According to r2SCAN+SOC, trigonal Ta₂Mo(112̄0) in P3̄m1 (film thickness 9.1 Å) (remark: doubtful: it includes the strain energy of another functional's geometry) has a surface energy per unit area of 2.70 J/m².

At the r2SCAN meta-GGA level, a neutral oxygen monovacancy (V_O) (next to 2 Fe) in trigonal Ba₃MgFe₂O₉ in P3̄m1 (supercell size: 30 atoms) shows a net spin magnetic moment per cell of 0.000 μB and a maximum local spin moment of 2.993 μB.

At the DFT (PBEsol) level, a magnesium-on-zinc substitution (Mg_Zn) in tetragonal Ba₄ZnIn₂ in I4/mmm (1/4 substitution) shows a DOS near E_F (about ±0.4 eV) of 0.929 states/eV per atom.

According to HSE06 hybrid DFT, tetragonal nickel antimonate(100) in P4₂/mnm (film thickness 9.3 Å) has an avg. NN distance r_NN of 1.952 Å, a height difference between the highest and lowest nuclei in the film of 9.141 Å and a shortest interatomic contact of 1.858 Å.

At the HSE06 hybrid DFT level, palmierite-type strontium orthovanadate shows an electron effective mass of 1.86 mₑ.

According to sX-LDA, orthorhombic IrPTe(010) in Pmn2₁ (film thickness 19.6 Å) (remark: doubtful) has a WF of 5.09 eV.

At the r2SCAN+D3(BJ)-ATM level, a silicon-on-arsenic substitution (Si_As) in triclinic Sr₂SbSnAs in P1̄ (1/6 substitution) shows a calculated max. energy gap near E_F of 0.214 eV and a calculated E_LUMO − E_HOMO of 0.214 eV.

According to optPBE-vdW, a selenium-on-phosphorus substitution (Se_P) (5-fold site) in tetragonal La₂Ir₂Pt₂P₃ in I4̄m2 (1/12 substitution) has a DOS near E_F (about ±0.4 eV) of 0.384 states/eV per atom.

According to SevenNet-l3i5 (machine-learned potential), LaVOSe2 in C2/m has an atomic volume of 20.0 Å^3/atom. In experiments on it, the volume is 19.20 Å³/atom (293 K, diffraction).

At the r2SCAN+rVV10 level, a gallium-on-cadmium substitution (Ga_Cd) (site 3 of 8) in trigonal ordered CdS₀.₂₅Se₀.₇₅ in P3m1 (1/24 substitution) (remark: doubtful) shows a net spin magnetic moment per cell of 0.342 μB and a maximum local spin moment of 0.073 μB.

According to HSE06 hybrid DFT, a silver-on-copper substitution (Ag_Cu) in hexagonal CaNi₃CuB in P6/mmm (1/6 substitution) (remark: doubtful: it includes the strain energy of another functional's geometry) has a substitutional energy of 0.17 eV.

At the EAM (force field) level, AgCu in P4/mmm shows an atomic volume of 14.8 Å^3/atom.